NaIH6 (space group R-3m, #166)
functional: HSE06
lowest ω_opt(Γ) (< 0 if imaginary): 66.18 cm^-1

NaBi2TaO6 (space group R3), +3% biaxial strain in the (10-10) plane
functional: AM05
total energy per atom referenced to zero strain: 7.549 meV/atom
average in-plane normal stress (+ tensile, − compressive): 2.611 GPa

BaSr2NiO4 (space group C2/c)
functional: HSE06
unit-cell parameter a: 11.56 Å
unit-cell parameter b: 7.644 Å
c lattice constant: 6.769 Å
calculated density: 5.474 g/cc
average nearest-neighbor distance: 2.214 Å
interaxial angle β in the conventional cell: 118.0 deg

Sc4NS3 (space group Cmmm, #65)
functional: HSE06
average DOS within approximately ±0.2 eV of the Fermi level: 0.297 states/eV per atom
Voigt–Reuss–Hill shear modulus: 83.62 GPa
modulus of elasticity (Hill average): 204.0 GPa
Hill-averaged Poisson ratio: 0.220
longitudinal sound velocity vl (polycrystalline): 7.856 km/s
polycrystalline transverse sound velocity: 4.708 km/s

Ga5N3As2 (space group R3m, #160), under 7.5 GPa pressure
functional: MACE-MPA-0 (machine-learned potential)
remark: doubtful: it relaxed to a cell whose proportions differ from the given one's by over 8%
atomic volume: 14.5 Å³/atom

SiP (space group R3m, #160), under 2 GPa pressure
functional: PET-MAD-S 1.6+D3(BJ) (machine-learned potential)
atomic volume: 19.1 Å³/atom
experiment: SiP (Cmc21) at ambient pressure: volume 20.64 Å³/atom (293 K, diffraction)

Ge4RuP4 (space group P1, #1), biaxially strained by +3% in the (001) plane, cell otherwise fixed
functional: PET-MAD-S 1.6 (machine-learned potential)
remark: without LO-TO splitting
highest optical phonon frequency at Γ: 361 cm^-1

LiCdSeCl (space group R3m)
functional: PBEsol
remark: without LO-TO splitting
highest optical phonon frequency at Γ: 316 cm^-1

RhIrLa2 (space group Fm-3m, #225)
functional: rMS-RPBEl
remark: doubtful
⟨vF⟩: 3.593 10⁵ m/s

Mg2SSe (space group P3m1, #156)
functional: RPA@r2SCAN
E_f: -1.65 eV/atom

LuZr3N4 (space group Pm-3m)
functional: WC
average DOS within approximately ±0.2 eV of the Fermi level: 0.289 states/eV per atom

AlGaO2 (space group Cc)
functional: r2SCAN
calculated density: 3.561 g/cc
average nearest-neighbor distance: 1.809 Å
unit-cell parameter a: 5.706 Å
unit-cell parameter b: 8.218 Å
c lattice constant: 5.701 Å
interaxial angle β in the conventional cell: 116.1 deg

ZnGaIrCa (space group R3m, #160)
functional: optB88-vdW
E_f: -0.45 eV/atom

wurtzite ZnS
functional: PBEsol
highest Γ-point phonon frequency of the simulation cell: 340.2 cm^-1

Al4Cu3Ni (space group P4/mmm, #123)
functional: optB86b-vdW
E_f: -0.30 eV/atom

Y2Sc2Se3S (space group Pm), -3% biaxial strain in the (001) plane
functional: r2SCAN+rVV10
average DOS within approximately ±0.2 eV of the Fermi level: 0.256 states/eV per atom
total energy per atom referenced to zero strain: 18.62 meV/atom
average in-plane normal stress (+ tensile, − compressive): -4.757 GPa

Cs2YAgBr6 (space group Fm-3m)
functional: MACE-MPA-0 (machine-learned potential)
E_f: -1.74 eV/atom

Hf3S5Te (space group P31m, #157)
functional: r2SCAN+rVV10
lowest ω_opt(Γ) (< 0 if imaginary): 58.38 cm^-1

Cu5Au (space group P-62m, #189)
functional: LDA
atomic volume: 12.1 Å³/atom

ZnMg4S3Se2 (space group R3m, #160), (0001) in-plane biaxial strain of +1%
functional: LDA+U
total energy per atom referenced to zero strain: 1.458 meV/atom
average in-plane normal stress (+ tensile, − compressive): 1.067 GPa

OsCsF6 (space group R-3m, #166), strained +1.2% in shear between [1-100] and [11-20]
functional: r2SCAN
maximum local spin moment: 1.675 Bohr magnetons
total energy per atom referenced to zero strain: 0.083 meV/atom
shear stress: 0.120 GPa

MoV2TiO6 (space group R3, #146)
functional: r2SCAN
remark: doubtful
unit-cell parameter a: 5.013 Å
c lattice constant: 14.39 Å
calculated density: 5.438 g/cc
average nearest-neighbor distance: 1.972 Å

InAgAu2Cu (space group P3m1, #156)
functional: PBEsol
unit-cell parameter a: 4.388 Å
c lattice constant: 5.475 Å
calculated density: 12.37 g/cc
average nearest-neighbor distance: 2.642 Å

MoTl2O2S2 (space group C2/c, #15)
functional: PBEsol
atomic volume: 23.3 Å³/atom

ZnPd2V (space group P4/mmm, #123), same cell size and shape as VPd2Au
functional: r2SCAN
in-plane ρ0 × λ (⊥ c): 10.99 10⁻¹⁶ Ω m²
ρλ along the c-axis: 11.24 10⁻¹⁶ Ω m²

Ga2AgNb (space group P4/mmm, #123)
functional: HSE06
remark: doubtful
⟨vF⟩: 7.404 10⁵ m/s

BeCdZnMgSe4 (space group I-4, #82)
functional: PBEsol
atomic volume: 22.9 Å³/atom

Heusler Co2MnGa (space group Fm-3m), +4.5% uniaxial strain along [111]
functional: PET-OMat-S (machine-learned potential)
remark: without LO-TO splitting
highest optical phonon frequency at Γ: 260 cm^-1
experiment: Co2MnGa (Fm-3m): highest zone-centre phonon 260 cm⁻¹ (film, room-temperature infrared reflectance and transmittance)

AgLiB2Se4 (space group I-4, #82), same cell size and shape as LiAgB2S4
functional: DD-r2SCANH
computed E_gap: 2.61 eV

Ca2AsI (space group R-3m), on the lattice of Ca2PI
functional: LDA
computed E_gap: 1.21 eV

GaPdY2 (space group P4/mmm, #123)
functional: r2SCAN
atomic volume: 22.1 Å³/atom

W2S3Se (space group P3m1)
functional: rev-vdW-DF2
E_f: -0.87 eV/atom